First-principles data

DFT (LDA) gives SrCu2Al3 (P6/mmm) a D(E) averaged from about 0.2 eV below to about 0.2 eV above EF of 0.308 states/eV per atom. r²SCAN+SOC predicts that rock salt indium monotelluride has a volume per atom of 30.3 Å³/atom. Experiment gives it a volume of 29.22 Å³/atom (diffraction). PET-OMat-S (machine-learned potential) predicts that KAuS2 (Pmmm) has a volume per atom of 27.4 Å³/atom. HISS predicts that ZnAl2Se4 (P-42m) (+1.5% uniaxial strain along [110], other dimensions held) has a calculated Eg (direct) of 3.445 eV, an energy difference ΔE with respect to the unstrained lattice of 1.838 meV atom⁻¹ and a uniaxial normal stress (compression negative) of 1.633 GPa. In experiments on unstrained ZnAl2Se4 (I-4), the band gap is 3.5 eV (single crystal, 298 K). SCAN predicts that CaZnOTe (P6_3mc) has an electron effective mass of 0.25 m0. DFT (r2SCAN) gives NbVB4 (Pmmm) (1/1 superlattice) an electrical resistivity at 300 K of 17.1 μΩ·cm. optB88-vdW gives BeLiVO4 (I-4) (+2.25% biaxial strain in the (100) plane, other dimensions held) an energy difference ΔE with respect to the unstrained lattice of 4.004 meV atom⁻¹ and a direction-averaged in-plane stress σip (positive for tension) of 3.179 GPa. hybrid DFT (HSE06) predicts that KBa2SbO5 (Immm) has a calculated band gap of 4.24 eV.